Simulation summary

Formula, Space group, Case, Method, Volume [Å³/atom], experimental value
ordered ZnS₀.₆Se₀.₂Te₀.₂, R3m, -2.4% biaxial strain in the (0001) plane, DFT-PBE, 22, -
ordered W₀.₅Mo₀.₅SSe, Cm, -0.75% biaxial strain in the (100) plane, PET-OMAD-S+D3(BJ) (machine-learned potential), 17, -
Cd4SSe2Te, Cm, -, PET-MAD-S 1.6 (machine-learned potential), 29, -
B2 ScMg, Pm-3m, -, DFT-PBEsol, 23, -
ordered Sn₀.₅Ge₀.₅O₂, R-3m, -, DFT (r2SCAN), 25, -
SnTiPbSrO₆, R3m, -, DFT-PBE, 13, -
Al₂Mo₃Ta₃C₄, P3m1, -, DFT-PBEsol, 13, -
EuLi₂Si₆O₁₄, C2, -, PBE+U, 12, -
Sn₃Ti₅, P6₃/mcm, +2.4% biaxial strain in the (0001) plane, PET-OMat-S (machine-learned potential), 20, unstrained Sn3Ti5 (P63/mcm): volume = 19.13 Å³/atom (diffraction)
lithium tantalate (LiTaO₃), P4/mbm, -, DFT (r2SCAN), 11, LiTaO3 (R3c): volume = 10.56 Å³/atom (diffraction)
Sn7ZnSe8, Cm, -, rev-vdW-DF2, 27, -
Pt₃SSe₅, P3m1, -2% biaxial strain in the (0001) plane, PBE+D3(BJ), 19, -
3C-silicon carbide, -, +1.5% uniaxial strain along [110], DFT-PBEsol, 10, unstrained SiC (F-43m): volume = 10.35 Å³/atom (diffraction)
rocksalt barium telluride, -, -, rSCAN, 44, volume = 42.62 Å³/atom (diffraction)
ordered Mg₀.₅Cd₀.₅Te, P3m1, -, DFT (r2SCAN), 35, -
Be8FeSi4, C2/m, -, DFT-PBE, 10, -
ordered ZnS₀.₅Se₀.₅, P4/mmm, -, DFT (LDA), 17, -
TiGeO₄, Cmmm, +0.8% biaxial strain in the (001) plane, optB88-vdW, 10, -
AlSc₂BN₄, Pm, -, DFT-PBEsol, 10, -
rocksalt magnesium sulphide, Fm-3m, +2.25% biaxial strain in the (111) plane, PET-OMat-S (machine-learned potential), 18, unstrained MgS (Fm-3m): volume = 17.61 Å³/atom (diffraction)
GeSi3, P3m1, -2.4% biaxial strain in the (0001) plane, DFT-PBE, 20, -
GaInNAs, P3m1, -, SevenNet-0 (machine-learned potential), 20, -
PtRuRe₂Si₂, Pmn2₁, -, MACE-MPA-0 (machine-learned potential), 14, -
Al6P5As, P-4m2, at 4 GPa, GFN1-xTB (tight binding), 20, -
GaIn₅Sb₆, C2/m, at 2 GPa, MACE-MPA-0 (machine-learned potential), 27, -
ordered Cd₀.₂₅Zn₀.₇₅Te, R3m, -, DFT-PBE, 31, -
CuGe3Te4, Cmmm, -, DFT-PBE, 25, -
GeV₃C₃Sn, P3m1, -, rVV10, 15, -
cubic germanium monoselenide, -, at 1 GPa, r2SCAN+rVV10, 22, GeSe (Pnma) at ambient pressure: volume = 22.91 Å³/atom (diffraction)
RuPtGeSi, P4mm, -, PET-OMat-S (machine-learned potential), 15, -
NbTa₆C₇, R-3m, -, DFT (r2SCAN), 11, -
SnPbSTe, Pmm2, +0.5% biaxial strain in the (001) plane, SevenNet-l3i5 (machine-learned potential), 32, -